crystal  symmetry  case  functional  average volume per atom [Å³ per atom]  lab value
51R-silicon carbide  -  -  non-SCC DFTB (tight binding)  11  volume 10.34 Å³/atom (51-layer polytype, diffraction)
galena (PbS)  Fm-3m  started as R3m  r2SCAN meta-GGA  26  volume 25.98 Å³/atom (200 K, diffraction)
trigonal CdZn₅S₃Te₃  P3m1  -  PET-OMAD-S (machine-learned potential)  24  -
trigonal TiRuNbN₃  P3m1  -  DFT (PBE)  10  -
cubic K₂PbCuCl₆  Fm3̄m  at 0.5 GPa  DFT (PBEsol)  26  -
trigonal AlB₂P₂Sb  P3m1  at 2.5 GPa  PET-OMat-S+D3(BJ) (machine-learned potential)  16  -
NbAs  I41md  -2% biaxial strain in the (110) plane  DFT (PBEsol)  17  unstrained NbAs (I41md): volume 17.39 Å³/atom (diffraction)
YScAl2O6  P-3m1  -  MACE-MPA-0 (machine-learned potential)  11  -